Simulation summary

| Crystal | Space group | Case | experiment | Functional | Remark | Result |
|---|---|---|---|---|---|---|
| NiGe | Pm-3m | - | - | r2SCAN | - | density ρ 8.63 g/cm3; E_hull (compound itself excluded from the hull) 305 meV/atom; cohesive energy per atom 4.21 eV per atom; DOS(E_F) 0.46 per eV per atom |
| Pr3Si6N11 | P4bm | - | - | G₀W₀@r2SCAN | 4f levels left out | calculated G₀W₀ quasiparticle band gap 4.69 eV |
| Mo2F | Pbcn | - | - | r2SCAN | - | density ρ 8.30 g/cm3; cohesive energy per atom 4.22 eV per atom; DOS(E_F) 0.807 per eV per atom |
| Ge4(CO3)Br6·H2O | P21/m | - | - | r2SCAN+rVV10 | - | magnetic moment per atom 0.00 Bohr magnetons per atom |
| CuC3N3H4Br | P-1 | - | - | r2SCAN+D4 | - | density ρ 2.63 g/cm3; E_hull (compound itself excluded from the hull) 233 meV/atom |
| K2Cu2ZrS4 | C2/m | - | - | r2SCANh | - | calculated band gap E_g 0.72 eV |
| ordered Sr0.2Ca0.8O | C2/m | - | - | r2SCAN | - | heat of formation -3.15 eV per atom |
| NaBa17Cr12S36 | C2 | (201) surface plane | - | r2SCAN | - | surface energy per unit area 0.64 J/m2 |
| ordered Mg2In2.5Ga0.5 | P-1 | - | - | r2SCAN | - | magnetic moment per atom 0.00 Bohr magnetons per atom |
| NaHfSb2 | R-3m | - | - | r2SCAN+rVV10 | - | heat of formation -0.47 eV per atom |
| Y5Ge4 | Cmce | (010) surface plane | - | r2SCAN | - | surface energy per unit area 1.25 J/m2 |
| gamma-FeSi2 | - | - | FeSi2 (P4/mmm): volume = 12.88 Å³/atom (diffraction) | r2SCAN | - | V/N 12.9 Å^3/atom |
| SmBi3O6 | R-3 | - | - | r2SCAN | 4f levels left out | calculated band gap E_g 2.80 eV |
| Sr3Ga2O6 | I4/mmm | (001) surface | - | r2SCAN | - | adsorption energy (E_ad) of an intact H2O molecule with the exchange-correlation functional employed -0.79 eV |
| cubic DyH2 | - | - | - | r2SCAN | 4f moments left out | magnetic moment per atom 0.00 Bohr magnetons per atom |
| L21 Ru2CrSn | - | - | - | r2SCAN | - | V/N 14.8 Å^3/atom |